| formula | symmetry | case | method | result | experiment |
|---|---|---|---|---|---|
| MgSbTe | R3m | - | r2SCAN+rVV10 | density 4.67 g cm⁻³; formation energy ΔE_cp relative to the most competing phases 40 meV atom⁻¹; energy of cohesion 3.02 eV atom⁻¹; DOS at the Fermi level 0.01 per eV per atom | - |
| (10-13) HfNbMn₃Zn surface | P6₃mc | - | DFT (r2SCAN) | E_surf 2.15 J m⁻² | - |
| Ni₃ScF₁₅ | P6₃/mcm | - | DFT (r2SCAN) | ΔH_f -2.06 eV atom⁻¹ | - |
| Al2MoSe4 | C2/m | - | r2SCAN+rVV10 | average volume per atom 22.5 Å³ per atom | - |
| YAs | F-43m | - | hybrid DFT (HSE06) | average volume per atom 33.6 Å³ per atom | YAs (Fm-3m): volume = 24.21 Å³/atom (diffraction) |
| La₅Cu₄AgAl₁₅ | I4mm | without spin polarization | DFT (r2SCAN) | ΔH_f -0.50 eV atom⁻¹ | - |
| NbVO₄F₂ | P6₃/mmc | - | r2SCAN+rVV10 | average volume per atom 16.4 Å³ per atom | - |
| Hf₂Si₃Bi₂ | P-1 | - | r2SCAN+rVV10 | total magnetic moment per atom 0.00 μB per atom | - |
| AlSiNSeF₂ | Cc | - | r2SCAN+rVV10 | theoretical minimum direct energy gap 3.04 eV | - |
| CaNiMoO₆ | P-1 | - | r2SCAN+U | formation energy ΔE_cp relative to the most competing phases 94 meV atom⁻¹ | - |
| Cu₃NiO₆ | C2/m | - | r2SCAN+U | average volume per atom 10.6 Å³ per atom | - |
| Mn₂CoGa | P4₂/mnm | - | DFT (r2SCAN) | ΔH_f -0.20 eV atom⁻¹ | - |
| FeB3 | P21/m | - | DFT (r2SCAN) | rigidity modulus 236 GPa; Young's modulus 555 GPa | - |
| Cu₃FeRh₄O₉ | P1 | - | r2SCAN+U | average volume per atom 11.7 Å³ per atom | - |
| Ge₃MoO₆ | Ia-3 | - | r2SCAN+U | site magnetic moment (max.) 1.84 Bohr magnetons; magnetization 0.00 T; energetic preference for ferromagnetism over the lowest-lying alternative ordering -4 meV per magnetic atom | - |
| Ni₂WO₅ | C2/m | - | r2SCAN+U | ΔH_f -1.66 eV atom⁻¹ | - |